Formula	Symmetry	System	Functional	Bulk modulus B0 [GPa]	observed
C40 VSi2	P6222	-	r²SCAN	188	bulk modulus 167.2 GPa (single crystal, Hill average of measured single-crystal elastic constants)
K₃AuSe₂	R3̄c	-	r2SCAN+rVV10	21	-
fcc chromium dihydride	-	-	GGA-PBE	148	-
MgPtAu4	Cm	-	r²SCAN	153	-
Sc3MgNi2Si4	Cm	-	r²SCAN	116	-
NaAg₂	Fd3̄m	-	r²SCAN	54	-
RbNa₂AuO₂	Pnnm	-	GGA-PBE	31	-
Ti(HF₂)F₂	C2/m	-	r²SCAN	33	-
CrBe₂C₂	P6₃/mmc	-	r²SCAN	207	-
ReGaSi	P4/nmm	-	GGA-PBE	200	-
Sr2HoWO6	C2/m	-	r2SCAN+U	153	-
TiV3Al2C2	P3m1	-	r²SCAN	175	-
GdRh₃H₄	Pm3̄n	-	r²SCAN	165	-
MoCoSi	Pnma	-	r²SCAN	250	-
Os2Ir3Be4	I4/mmm	-	r²SCAN	284	-
CeCdF6	P21/m	no spin	r²SCAN	69	-
CdSnAs2	P-4m2	-	r²SCAN	55	-
CaAu₈	P3̄1m	-	r²SCAN	124	-
HfNi₄Ga₃	P4/mmm	-	r²SCAN	173	-
Pt₂CrO₆	C2/m	-	r2SCAN+U	163	-
EuRhSi₃	I4mm	-	r²SCAN	114	-
CoGeTe	P2₁/c	-	r²SCAN	111	-
ErRh2Si	Cmcm	-	GGA-PBE	148	-
Mg₂Ti₂NbN₅	I4₁/a	no spin	r²SCAN	238	-